Computed values

tetragonal Ni4PdPt3 (I4/mmm) was studied in PBEsol+SOC, where its net spin moment equals 0.45 μB per atom.
Nb10FeCo (I4/mmm) was studied in WC, where its net spin moment equals 0.09 μB per atom.
Within PBEsol+SOC, RhCo2Sn (P4/mmm) is found to have a net spin moment of 0.76 μB per atom.
monoclinic MnTa2O6 (C2/m) (lattice fixed to that of MnV2O6) was studied in r²SCAN50, where its net spin moment equals 0.56 μB per atom.
Within LDA (VWN), tetragonal Pd4NiAu (P4/mmm) (remark: doubtful) is found to have a net spin moment of 0.28 μB per atom.
Within DFT-HSE06, rutile MoO2 ([110], [001] shear strain component = +2.4%) is found to have a net spin moment of 0.67 μB per atom.
Within optB88-vdW, monoclinic PtCo4Pd (P2/m) is found to have a net spin moment of 1.23 μB per atom.
Within DFT-HSE06, cubic MnRhPtIn (F-43m) is found to have a net spin moment of 1.29 μB per atom.
Within r²SCAN+rVV10, orthorhombic Y2MnV3Al4C2 (Fmmm) (remark: not the ground state) is found to have a net spin moment of 0.33 μB per atom.
Within DFT-HSE06, tetragonal Sc3Co2Ga (P4/mmm) ([001] axis strained uniaxially by -3.6%) is found to have a net spin moment of 0.26 μB per atom.
MnAl (P4/mmm) (at 5 GPa) was studied in PBEsol+SOC, where its net spin moment equals 0.90 μB per atom.
CsNaMoCl6 (P312) was studied in LDA+U, where its net spin moment equals 0.22 μB per atom.
hexagonal Fe3Ni3SbAs2 (P-62m) was studied in rev-vdW-DF2 (remark: not the ground state), where its net spin moment equals 0.74 μB per atom.
tetragonal Ba2V2Se2OF2 (I4/mmm) ([100] axis strained uniaxially by -1.5%) was studied in DFT-PBEsol (remark: not the ground state; doubtful), where its net spin moment equals 0.03 μB per atom.
Within HISS, Nd2PtCu (Amm2) is found to have a net spin moment of 1.72 μB per atom.
rhombohedral Gd3YIr6Ga2 (R3m) was studied in DFT-PBEsol, where its net spin moment equals 1.75 μB per atom.
tetragonal VZrTaO6 (P4_2nm) (lattice fixed to that of VRuTaO6) was studied in DFT-r2SCAN, where its net spin moment equals 0.22 μB per atom.
trigonal CoPdNi4 (P3m1) ([11-20] axis strained uniaxially by +1.2%) was studied in SCAN+rVV10, where its net spin moment equals 0.85 μB per atom.
Within DFT-HSE06, RbCrF6 (R-3) (-1.2% biaxial strain in the (0001) plane) is found to have a net spin moment of 0.12 μB per atom.
Within DFT-r2SCAN, tetragonal CrAl2ScN (P4/mmm) (lattice fixed to that of CrFe2ScN) is found to have a net spin moment of 0.34 μB per atom.
Within vdW-DF2, ScSbNi2O6 (R3) (remark: not the ground state) is found to have a net spin moment of 0.40 μB per atom.
Within N12-SX, NbMoSeTe3 (P3m1) (+3% biaxial strain in the (0001) plane) is found to have a net spin moment of 0.09 μB per atom.
trigonal Tb2O2S (P-3m1) was studied in DFT-r2SCAN, where its net spin moment equals 2.40 μB per atom.
orthorhombic TiAu5 (Cmmm) (at 10 GPa) was studied in BLYP, where its net spin moment equals 0.13 μB per atom.
Fe3Si (Fm-3m) (-2.4% uniaxial strain along [001], other dimensions held) was studied in LDA+SOC, where its net spin moment equals 1.13 μB per atom. Measurements on unstrained Fe3Si (Fm-3m) find a saturation moment per atom of 1.2 μB (saturation magnetization).
Within DFT-PBEsol, monoclinic CuCo2Ni2 (C2/m) is found to have a net spin moment of 0.85 μB per atom.
tetragonal CoAu (P4/nmm) was studied in OFR2, where its net spin moment equals 0.87 μB per atom.
Within DFT-HSE06, MnHgCl2 (C2/m) (+2.4% biaxial strain in the (010) plane, other dimensions held) (remark: doubtful: it relaxed to a cell whose proportions differ from the given one's by over 8%) is found to have a net spin moment of 0.00 μB per atom.
Within DFT-HSE06, GdYO2F2 (C2/m) is found to have a net spin moment of 1.17 μB per atom.
Ca2ZrFeO6 (Fm-3m) (on the lattice of Ba2ZrFeO6) was studied in LDA+U, where its net spin moment equals 0.40 μB per atom.
Ca2ZnNiRu (Cm) was studied in r²SCAN+rVV10, where its net spin moment equals 0.19 μB per atom.
rhombohedral Hf2Mn3Ir (R-3m) (-1% equibiaxial strain in (11-20)) was studied in DFT-HSE06 (remark: not the ground state), where its net spin moment equals 1.38 μB per atom.